Calculated properties

1. Pb2SeTe (Pmm2, No. 25): r2SCAN calculated band gap 0.74 eV; vs measured: PbSe0.5Te0.5 (alloy, Fm-3m): band gap = 0.3 eV (300 K, optical gap)
2. C6Si4TaTi (P3m1, No. 156), +2.4% biaxial strain in the (10-10) plane: r2SCAN+SOC energy relative to the unstrained cell 18.37 meV/atom, mean in-plane stress, positive in tension 10.38 GPa
3. As4BeSiSnZn (I-4, No. 82): PBEsol lowest optical phonon at the zone centre (negative if imaginary) 82.71 cm⁻¹
4. 1T-HfTe2 (P-3m1), at 1.5 GPa: rev-vdW-DF2 volume 29.5 Å³/atom
5. Al4Cu2Rh (Cmmm, No. 65): r2SCAN+SOC volume 14.2 Å³/atom
6. orthorhombic CuTe: HSE12s calculated band gap 0.00 eV
7. AgAu2In (P4/mmm, No. 123): PET-MAD-S 1.6 (machine-learned potential) elastic constant C44 19.25 GPa, Poisson's ratio (Hill average) 0.433
8. VPd2Pt (P4/mmm): LDA lowest optical phonon at the zone centre (negative if imaginary) 125.2 cm⁻¹
9. Ga2IrLuRu (I-4m2, No. 119): PBEsol energy of formation -0.48 eV/atom
10. CdGaAsSe (R3m): HLE16 mean electron mass 0.06 m_e
11. AlCu (P6/mmm): r2SCAN calculated band gap 0.00 eV; vs measured: AlCu (body-centered orthorhombic): band gap = 0 eV (metallic, no gap)
12. Mg3O5Zn2 (R-3m, No. 166): PBEsol lowest optical phonon at the zone centre (negative if imaginary) 91.58 cm⁻¹, mean electronic relative permittivity 3.841, mean lattice thermal conductivity at 300 K 9.474 W/(m K), lattice thermal conductivity across the c axis at 300 K 11.08 W/(m K), lattice thermal conductivity along the c axis at 300 K 6.254 W/(m K), mean lattice thermal conductivity at 300 K with a single isotope of each element 9.721 W/(m K)
13. AlLu2O6Sn3 (C2/m, No. 12), on the lattice of Lu2ScSn3O6: r2SCAN lowest optical phonon at the zone centre (negative if imaginary) -52.28 cm⁻¹
14. Ge2LaPt2 (I4/mmm, No. 139): r2SCAN density of states within about 0.2 eV of the Fermi level 0.566 states/eV per atom
15. Br6In3K2Tl (C2, No. 5): PBEsol (remark: doubtful) mean electron mass 0.52 m_e
16. Al6CuRu (Cmmm, No. 65): r2SCAN volume 14.8 Å³/atom